Computed values

Formula, Space group, Case, Method, Result, measured
ordered Ba0.5Sr0.5Ga3Te4, R-3m, -, r2SCAN+rVV10, volume 35 Å³/atom, -
Cd3Mn2S5, I-4m2, -, DFT-r2SCAN, volume 24 Å³/atom, -
K2Al2As2O7, Cm, -, r2SCAN+rVV10, magnetic moment per atom 0.0 Bohr magnetons per atom, -
cobaltous chloride, P2_1/c, -, DFT-PBE, calculated min. direct gap 0.29 eV, "CoCl2 (R-3m): optical gap 3.35 eV (single crystal, charge-transfer absorption edge)"
KRe3O2N4, Cm, -, r2SCAN+rVV10, modulus of rigidity 54 GPa; elastic modulus (E) 139 GPa, -
LuTaRu2Ge2, P-62m, -, DFT-PBE, volume 17 Å³/atom, -
RbPtBi, P2_1/m, no spin, DFT-r2SCAN, ΔE_f -0.4 eV per atom, -
Cs2BeSn4, F-43m, -, DFT-r2SCAN, volume 35 Å³/atom, -
double perovskite strontium zinc tungstate, P2_1/c, -, DFT-r2SCAN, modulus of rigidity 61 GPa; elastic modulus (E) 161 GPa, -
Au2InBi2, P63/mmc, no spin, DFT-r2SCAN, volume 26 Å³/atom, -
Ti4Ni4Be2Si5, I4/mmm, -, DFT-r2SCAN, ΔE_f -0.7 eV per atom, -
Na2AgCuF6, P2_1/c, -, DFT-r2SCAN, highest magnetic moment on any atom 1.08 μ_B; saturation magnetisation μ_0M_s 0.00 T; ferromagnetic stabilization energy relative to the lowest competing magnetic order -15 meV per magnetic atom, -
lithium metatitanate, Fddd, -, evGW0 from r2SCAN, lowest direct quasiparticle bandgap at the evGW₀ level 5.69 eV, -
thortveitite-type indium digermanate, -, -, DFT-PBE, ΔE_f -1.6 eV per atom, -
NaMnCrF6, P4_2nm, -, r2SCAN+U, volume 13 Å³/atom, NaMnCrF6 (P321): volume 12.98 Å³/atom (diffraction)
Cs3SF, Pnma, -, DFT-PBE, magnetic moment per atom 0.0 Bohr magnetons per atom, -